(Li, Si)-codoped w-GaN with Li on 12.5% and Si on 25% of cation sites, 0 GPa, Ga30Si12Li6N48 quasirandom supercell, single configuration / hybrid DFT (HSE06) (remark: not checked against measurements) / unit-cell edge length a 3.121 Å / cell length c 5.070 Å
substoichiometric polar Pca2_1 ZrO2 with uncompensated oxygen vacancies occupying 3.12% of the O sublattice, (001) epilayer, biaxial strain ε_∥ = -2%, cell contents Zr32O62 / DFT (r2SCAN) (remark: not checked against measurements) / unit-cell edge length a 5.177 Å / unit-cell dimension along the b axis 4.972 Å / cell length c 5.150 Å
AlN, layered hexagonal, buckling suppressed by constraint, cation-site dopants Mg (4.17%) and V (2.08%), 0 GPa, Al45Mg2VN48 quasirandom supercell, single configuration / DFT (LDA) (remark: not checked against measurements) / unit-cell edge length a 3.286 Å / cell length c 4.113 Å
perovskite SrTiO3 with 1 Zr for Ti in 4 formula units, (111) film at -2% biaxial strain, space group P1, pseudocubic axes a ≤ b ≤ c / DFT-PBEsol (remark: not checked against measurements; for one orientation of the dopants) / unit-cell edge length a 3.895 Å / length of lattice vector b 3.908 Å / unit-cell dimension c 3.938 Å / cell volume divided by the number of formula units 59.89 Å^3 / mean interoctahedral B–X–B bond angle 165.2 degrees / max(abs(α − 90°), abs(β − 90°), abs(γ − 90°)) 1.6 degrees
polar orthorhombic (Pca21) ZrO2 with Ge on 3.12% of the cation sites, stress-free, one quasi-random Zr31GeO64 cell / DFT-PBEsol (remark: not checked against measurements) / unit-cell edge length a 5.266 Å / unit-cell dimension along the b axis 5.042 Å / cell length c 5.065 Å
layered hexagonal (held flat) AlN with Y on 33.3% of the cation sites, stress-free, one quasi-random Al32Y16N48 cell / DFT-PBEsol (remark: not checked against measurements) / unit-cell edge length a 3.529 Å / cell length c 4.517 Å
wurtzite AlN with Ca on 8.33% of the cation sites and O on 8.33% of the anion sites, stress-free, one quasi-random Al44Ca4N44O4 cell / DFT (r2SCAN) (remark: not checked against measurements) / unit-cell edge length a 3.161 Å / cell length c 5.008 Å
ZrPtSi [Pnma], cell setting with b < a < c / DFT (r2SCAN) / lattice parameter along the a axis 6.628 Å / length of lattice vector b 3.913 Å / cell length c 7.566 Å [experiment: a = 6.597, b = 3.902, c = 7.539 Å (quoted from experiment, on the paper's own axes)]
wurtzite ZnO alloyed with Mg at 16.7% of the cation sites, (0001)-oriented film at +3% biaxial strain, single Zn40Mg8O48 special quasirandom structure / r2SCAN+rVV10 (remark: not checked against measurements) / unit-cell edge length a 3.329 Å / cell length c 4.990 Å
zinc blende Al0.83Sc0.17N doped with 16.7% Gd on the cation sites, 0 GPa, Al32Sc8Gd8N48 quasirandom supercell, single configuration / DFT (r2SCAN) (remark: not checked against measurements) / unit-cell edge length a 4.611 Å
wurtzite Ga0.75Sc0.25N alloyed with In at 4.17% of the cation sites, 0 GPa, Ga34Sc12In2N48 quasirandom supercell, single configuration / DFT (r2SCAN) (remark: not checked against measurements) / unit-cell edge length a 3.287 Å / cell length c 5.231 Å
substoichiometric polar Pca2_1 ZrO2 with uncompensated oxygen vacancies occupying 4.69% of the O sublattice, fully relaxed Zr32O61 supercell / DFT-PBEsol (remark: not checked against measurements) / unit-cell edge length a 5.253 Å / unit-cell dimension along the b axis 5.054 Å / cell length c 5.039 Å
wurtzite GaN alloyed with La at 8.33% of the cation sites, (0001)-oriented film at +1% biaxial strain, single Ga44La4N48 special quasirandom structure / DFT (r2SCAN) (remark: not checked against measurements) / unit-cell edge length a 3.289 Å / cell length c 5.229 Å
(Zn, Zr)-codoped w-AlN with Zn on 25% and Zr on 25% of cation sites, 0 GPa, Al24Zn12Zr12N48 quasirandom supercell, single configuration / DFT (LDA) (remark: not checked against measurements) / unit-cell edge length a 3.265 Å / cell length c 4.993 Å
wurtzite GaN alloyed with Sc at 25% of the cation sites, (0001)-oriented film at +3% biaxial strain, single Ga36Sc12N48 special quasirandom structure / r2SCAN+rVV10 (remark: not checked against measurements) / unit-cell edge length a 3.365 Å / cell length c 5.047 Å
Hg [R-3m] / DFT (r2SCAN) (remark: the lattice has imaginary phonons at 295 K in one or more functionals) / a-axis length of the hexagonal cell 3.909 Å / lattice parameter c (hexagonal setting) 6.080 Å
Er-substituted anatase TiO2 with 2 Er on the Ti sublattice and 1 vacancy on the O sublattice per 8 f.u., minimum-energy configuration among those examined, symmetry P1, at zero applied stress, ideal anatase axes ordered a ≤ b / DFT-PBEsol (remark: not checked against measurements; the anatase cell is probably only metastable; the anatase cell is partly reconstructed) / unit-cell edge length a 3.617 Å / length of lattice vector b 3.814 Å / unit-cell dimension c 10.506 Å / cell volume divided by the number of formula units 36.06 Å^3 / max(abs(α − 90°), abs(β − 90°), abs(γ − 90°)) 4.9 degrees
calcium and zirconium co-doped Al0.75Sc0.25N, rocksalt phase, at 2.08% and 2.08% of the cation sites, respectively, 0 GPa, Al34Sc12ZrCaN48 quasirandom supercell, single configuration / r2SCAN+rVV10 (remark: not checked against measurements) / unit-cell edge length a 4.204 Å
GaN, layered hexagonal, buckling suppressed by constraint, cation-site dopants Zn (25%) and Nb (12.5%), 0 GPa, Ga30Zn12Nb6N48 quasirandom supercell, single configuration / DFT (LDA) (remark: not checked against measurements) / unit-cell edge length a 3.327 Å / cell length c 4.667 Å
layered hexagonal (held flat) ZnO, clamped to the wurtzite phase's (0001) plane at -2% biaxial strain / DFT (r2SCAN) (remark: not checked against measurements) / unit-cell edge length a 3.171 Å / cell length c 5.063 Å
rutile-structured TiO2 with 1 boron substituted for titanium and 1 interstitially incorporated hydrogen per 8 formula units, most stable of the configurations tested, unstressed P1 structure, axes as in ideal rutile with a ≤ b / DFT (LDA) (remark: not checked against measurements) / unit-cell edge length a 4.540 Å / length of lattice vector b 4.641 Å / unit-cell dimension c 2.882 Å / cell volume divided by the number of formula units 30.36 Å^3 / max(abs(α − 90°), abs(β − 90°), abs(γ − 90°)) 0.4 degrees
GeTe [R3m], polar rhombohedral structure / RPBE / lattice parameter along the a axis 4.261 Å / cell length c 11.350 Å
polar orthorhombic (Pca21) ZrO2 with Pb on 6.25% of the cation sites and compensating vacancies on 3.12% of the O sites, stress-free, one quasi-random Zr30Pb2O62 cell / r2SCAN+rVV10 (remark: not checked against measurements) / unit-cell edge length a 5.302 Å / unit-cell dimension along the b axis 5.050 Å / cell length c 5.119 Å
wurtzite AlN alloyed with Lu at 33.3% of the cation sites, (0001)-oriented film at -1% biaxial strain, single Al32Lu16N48 special quasirandom structure / r2SCAN+rVV10 (remark: not checked against measurements) / unit-cell edge length a 3.278 Å / cell length c 5.167 Å
La3Tl5 [Cmcm], cell setting with b < a < c / DFT (r2SCAN) / lattice parameter along the a axis 10.546 Å / length of lattice vector b 8.516 Å / cell length c 10.758 Å
Ga-substituted polar orthorhombic Hf0.5Zr0.5O2 with Ga on 6.25% of cation sites and 1.56% of the O sites vacant to compensate it, (001)-oriented film at -3% biaxial strain, single Hf15Zr15Ga2O63 special quasirandom structure / DFT (r2SCAN) (remark: not checked against measurements) / unit-cell edge length a 5.106 Å / unit-cell dimension along the b axis 4.887 Å / cell length c 5.171 Å
silicon-doped wurtzite Al0.75Sc0.25N (6.25% of the cation sites) with 2.08% compensating cation vacancies, (0001)-oriented film at -2% biaxial strain, single Al32Sc12Si3N48 special quasirandom structure / DFT-PBEsol (remark: not checked against measurements) / unit-cell edge length a 3.154 Å / cell length c 5.087 Å
polar Pca2₁ HfO2 with cation-site fractions of 12.5% Ga and 12.5% Nb, 0 GPa, Hf24Ga4Nb4O64 quasirandom supercell, single configuration / DFT (r2SCAN) (remark: not checked against measurements) / unit-cell edge length a 5.301 Å / unit-cell dimension along the b axis 4.974 Å / cell length c 5.027 Å
wurtzite GaN alloyed with Gd at 33.3% of the cation sites, (0001)-oriented film at -2% biaxial strain, single Ga32Gd16N48 special quasirandom structure / DFT (r2SCAN) (remark: not checked against measurements) / unit-cell edge length a 3.345 Å / cell length c 5.479 Å
zinc blende GaN doped with 33.3% Gd on the cation sites, 0 GPa, Ga32Gd16N48 quasirandom supercell, single configuration / DFT-PBEsol (remark: not checked against measurements) / unit-cell edge length a 4.756 Å
perovskite polymorph of PbHfO3, equilibrium R3c lattice, pseudocubic axes a, b, c from shortest to longest / DFT (LDA) (remark: this method missed its lab check) / unit-cell edge length a 4.085 Å / length of lattice vector b 4.085 Å / unit-cell dimension c 4.085 Å / cell volume divided by the number of formula units 68.18 Å^3
AlN in the wurtzite structure with 2.08% of its cations and 2.08% of its nitrogen atoms removed to form compensating vacancies, fully relaxed Al47N47 supercell / DFT (LDA) / unit-cell edge length a 3.100 Å / cell length c 4.948 Å